tetragonal ordered Mg2Sn0.5Ge0.5 (space group P4/mmm, no. 123) by SevenNet-l3i5 (machine-learned potential) → elastic stiffness c44 16.87 GPa, Poisson's ratio νH in the Hill approximation 0.347, longitudinal wave velocity of the polycrystalline aggregate 4.488 km s⁻¹, transverse elastic wave velocity in the polycrystal 2.172 km s⁻¹, θD from elastic constants 251.2 K
tetragonal TiCd (space group P4/nmm, no. 129) by LAK → enthalpy of formation -0.02 eV atom⁻¹
GeSi7 (space group Pm) by PBEsol → bulk modulus B0 91 GPa
orthorhombic InGa2As3 (space group Imm2, no. 44) by PBEsol → maximum first-shell bond length around gallium 2.471 Å
monoclinic ordered PtRuGe0.5Si1.5 (space group Pm, no. 6), +3% biaxial strain in the (001) plane, other dimensions held by r²SCAN → mean NN distance 2.454 Å, distance from silicon to the closest atom in its first coordination shell 2.443 Å, maximum first-shell bond length around silicon 2.879 Å
monoclinic CuZr (space group Cm, no. 8), -3% biaxial strain in the (010) plane by PBE → atomic volume 17.1 Å³/atom
monoclinic ordered SnS1.5Se0.5 (space group Cm, no. 8), at 6 GPa by HSE06@PBE → calculated band gap Eg 1.25 eV
monoclinic BiSbTe3 (space group Cm, no. 8) by PBE+D3(BJ) → atomic volume 32.6 Å³/atom
monoclinic Sc5GaN6 (space group C2/m, no. 12) by PET-MAD-S 1.6+D3(BJ) (machine-learned potential) (remark: without LO-TO splitting) → highest-frequency Γ mode without LO–TO splitting 691 cm^-1
anti-K2NiF4-type Sr4P2O, +4.5% biaxial strain in the (001) plane by LDA → harmonic average of the effective mass of holes over crystal directions 0.422 m_0
monoclinic Fe3CoB4 (space group Pm, no. 6) by PET-OMat-S (machine-learned potential) → atomic volume 7.9 Å³/atom
monoclinic Fe3MnPt3Ni (space group P2/m, no. 10) by MACE-MPA-0 (machine-learned potential) → modulus of rigidity (Hill average) 82.57 GPa, E_Hill 217.9 GPa, Poisson's ratio νH in the Hill approximation 0.320, longitudinal wave velocity of the polycrystalline aggregate 4.869 km s⁻¹, transverse elastic wave velocity in the polycrystal 2.507 km s⁻¹, θD from elastic constants 349.4 K
tetragonal Pt6GaPb (space group P4/mmm, no. 123), +1% biaxial strain in the (100) plane by WC → density of electronic states g(E) within roughly 0.2 eV on either side of the Fermi level 0.512 states/eV per atom
2H-copper indium oxide (space group P6_3/mmc, no. 194) by PBEsol → lowest q = 0 optical phonon frequency ν_opt (minus sign if imaginary) 35.64 cm^-1
ZrGe2O6 (space group C222) by mBJ → me* 2.01 m_0
hexagonal In3V3N8 (space group P-6, no. 174) by HSE06 → calculated band gap Eg 0.94 eV
orthorhombic La2InAl2Sb (space group Imm2, no. 44) by PBE (remark: without LO-TO splitting) → highest-frequency Γ mode without LO–TO splitting 334 cm^-1
monoclinic Co2PtNiSi4 (space group Pm, no. 6), -0.5% biaxial strain in the (001) plane by PBEsol → atomic volume 12.3 Å³/atom
tetragonal ordered Ba0.5Sr0.5WO4 (space group I-4, no. 82), +2.25% biaxial strain in the (001) plane, other dimensions held by LAK → E(ε) − E(0) 6.821 meV atom⁻¹, mean in-plane stress σ∥ (positive = tensile) 3.436 GPa
orthorhombic strontium selenogallate (space group Cccm, no. 66) by HSE06@PBE → calculated band gap Eg 2.73 eV
tetragonal ordered BaHf0.5Zr0.5O3 (space group P4/mmm, no. 123) by HSE06@PBE → calculated band gap Eg 5.20 eV
tetragonal ordered Sn0.5Si0.5S2 (space group P-4m2, no. 115) by PBE+D3(BJ) → modulus of rigidity (Hill average) 16.68 GPa, E_Hill 42.31 GPa, elastic stiffness c11 132.4 GPa, elastic stiffness c12 -2.67 GPa, elastic stiffness c13 12.60 GPa
monoclinic YTaSe4 (space group C2/c, no. 15) by LDA → calculated band gap Eg 0.00 eV
KNaH4N2 (space group Pm), at 1.5 GPa by r²SCAN → atomic volume 11.0 Å³/atom
orthorhombic ordered AlSb0.25As0.75 (space group Amm2, no. 38) by SevenNet-l3i5 (machine-learned potential) → atomic volume 25.5 Å³/atom
hexagonal WSi2 (space group P6222), -2% biaxial strain in the (11-20) plane by r2SCAN+rVV10 → atomic volume 12.9 Å³/atom [expt.: unstrained WSi2 (I4/mmm): volume 13.48 Å³/atom (diffraction)]
orthorhombic germanium diselenide (space group Ibam, no. 72), on the lattice of SiSe2 by r2SCAN+D3(BJ) → me* 0.46 m_0
tetragonal ordered Sn0.5Ge0.5O2 (space group I-4m2, no. 119) by GW (G0W0 from PBE) → calculated band gap Eg 2.56 eV
trigonal InGa2N3 (space group P3m1, no. 156) by r²SCAN → calculated minimum direct band gap 0.553 eV
moissanite-6H (silicon carbide), +0.5% biaxial strain in the (0001) plane by PBE → me* 0.48 m_0 [expt.: unstrained SiC (6H, P63mc): electron mass 0.69 m_e]
monoclinic MnPtS4 (space group P2/m, no. 10), on the lattice of TiPtS4 by LDA → largest local magnetic moment (spin contribution) 2.640 Bohr magnetons
rhombohedral ordered Cd0.5Zn0.5Te (space group R3m, no. 160), -2.4% biaxial strain in the (0001) plane by HSE06@PBE → calculated minimum direct band gap 1.337 eV